First-principles data

Crystal & Space group & System & Theory & Remark & Result & experimental value \\
\hline
Hf1 Mo1 Pd1 Ti1 & #99 & - & PET-OMat-S (machine-learned potential) & without LO-TO splitting & top zone-centre optical mode 262 cm⁻¹ & - \\
As1 Be1 Na1 & #129 & - & PET-OMat-S+D3(BJ) (machine-learned potential) & - & Debye temperature derived from elastic moduli 401.8 K & - \\
BaCaAg2Sn2 & Imm2 & - & HSE06 hybrid DFT & - & softest optical mode frequency at q = 0 (negative if unstable) 50.47 cm⁻¹ & - \\
Al2 Ni1 Ti1 & #63 & - & DFT-LDA & - & average volume per atom 13.9 Å3/atom & - \\
Cs1 H4 N2 Rb1 & #6 & +3% biaxial strain in (001), no Poisson relaxation & PET-MAD-S 1.6+D3(BJ) (machine-learned potential) & - & total energy per atom referenced to zero strain 2.790 meV atom⁻¹; mean in-plane normal stress in the tension-positive convention 0.891 GPa & - \\
Ru2NiAl3 & Cmmm & - & OFR2 & - & E$_{form}$ -0.72 eV atom⁻¹ & - \\
Sc3Pb2 & R-3m & - & PET-OMAD-S (machine-learned potential) & - & Voigt–Reuss–Hill shear modulus 31.81 GPa; Young's modulus (Voigt–Reuss–Hill average) 79.46 GPa; elastic stiffness constant C$_{11}$ 89.74 GPa; elastic stiffness constant C$_{12}$ 29.78 GPa; elastic stiffness constant C$_{13}$ 36.33 GPa; elastic stiffness constant C$_{33}$ 90.53 GPa & - \\
In1 Si1 Te3 & #162 & ε$_{biax}$ = +1.6% in the (0001) plane & HSE06+D3 & - & softest optical mode frequency at q = 0 (negative if unstable) 32.14 cm⁻¹ & - \\
S3 Se3 Sn4 & #10 & - & DFT-LDA & - & E$_{form}$ -0.41 eV atom⁻¹ & - \\
O9 Sr4 Ta2 & #176 & - & r2SCAN+rVV10 & - & E$_{form}$ -3.31 eV atom⁻¹ & - \\
Ca5 Ga1 & #123 & - & GGA-PBEsol & - & softest optical mode frequency at q = 0 (negative if unstable) 56.68 cm⁻¹; phonon contribution to the basal-plane electrical resistivity at 300 K 20.94 μΩ-cm; c-axis electron-phonon resistivity at 300 K 22.60 μΩ-cm; λ$_{ep}$ 0.166; electron mean free path λ (300 K) 13.18 nm & - \\
1T-HfSe$_2$ & - & -1.5% axial strain along [11$\bar{2}$0] at fixed cross-section & CAM-B3LYP & - & calculated minimum direct energy gap 4.660 eV & unstrained HfSe2 (1T, P-3m1): smallest direct gap = 2.02 eV (reflectivity) \\
Mg1 O1 Sc2 & #166 & - & HSE12s & - & electronic DOS in a window of about ±0.2 eV centered on the Fermi energy 0.489 states/eV per atom; average v$_F$ 3.852 10⁵ m/s & - \\
PbTi4O9 & C2 & on the lattice of PbGe4O9 & r2SCAN meta-GGA & - & calculated minimum direct energy gap 3.197 eV & - \\
Ru1 Y4 Zn3 & #123 & - & GGA-PBEsol & - & incompressibility 77 GPa & - \\
Ca3 O6 W1 & #14 & ε$_{biax}$ = +2.4% in the (100) plane & GGA-PBEsol & - & average volume per atom 13.1 Å3/atom & unstrained Ca3 O6 W1 (P21/c): volume = 12.91 Å³/atom (diffraction) \\
Rb2 S4 Sn1 Sr1 & #121 & - & SevenNet-0+D3(BJ) (machine-learned potential) & - & E$_{form}$ -1.33 eV atom⁻¹ & - \\
CsRbPb2STe2 & Cm & +3.6% shear strain between [001] and [010] & r2SCANh & - & calculated E$_g$ 1.51 eV & - \\
Zr4InGeN2 & P-6m2 & - & r2SCAN meta-GGA & - & E$_{form}$ -1.25 eV atom⁻¹ & - \\
SbRuF6 & R-3 & - & HSE06 hybrid DFT & doubtful: it relaxed to a cell whose proportions differ from the given one's by over 8% & E$_{form}$ -2.04 eV atom⁻¹ & - \\
Al4 As1 P3 & #115 & - & GFN1-xTB (tight binding) & - & incompressibility 70 GPa & - \\
Ba4 F1 I1 N2 & #166 & - & r2SCAN meta-GGA & - & reciprocal of the direction-averaged inverse hole effective mass 2.468 mₑ & - \\
Cd4 Se5 Te1 Zn2 & #156 & - & HSE06 hybrid DFT & - & calculated E$_g$ 0.78 eV & - \\
Ag3 Au1 & #187 & - & DFT-LDA & - & electronic DOS in a window of about ±0.2 eV centered on the Fermi energy 0.288 states/eV per atom; average v$_F$ 12.47 10⁵ m/s & - \\
CaZnGa2Al & I-4m2 & - & HSE06 hybrid DFT & - & incompressibility 63 GPa & - \\
Co3 Cu1 Ni2 & #123 & at the lattice parameters of PtNi$_2$Co$_3$ & vdW-DF-cx & - & magnetization M 1.08 Bohr magnetons per atom & - \\
Cl6 Cs1 Ga1 Pb1 & #149 & at the lattice parameters of CsPbInCl$_6$ & GGA-PBEsol & without LO-TO splitting & top zone-centre optical mode 260 cm⁻¹ & - \\
Cu2HgTe2 & Pmmn & - & GGA-PBEsol & - & average volume per atom 21.3 Å3/atom & - \\
In3AlN3Sb & P3m1 & on the lattice of In3AlN3As & HSE06 hybrid DFT & without LO-TO splitting & top zone-centre optical mode 753 cm⁻¹ & - \\
Ga2 In1 & #166 & - & HSE12s & - & average volume per atom 23.4 Å3/atom & - \\
C4 Si2 Ti1 V1 & #6 & - & DFT-LDA & - & calculated E$_g$ 0.00 eV & - \\
Cu3 O6 Sc2 Y1 & #12 & - & MACE-MPA-0 (machine-learned potential) & - & polycrystalline shear wave velocity 2.901 km/s; Debye temperature derived from elastic moduli 403.3 K & - \\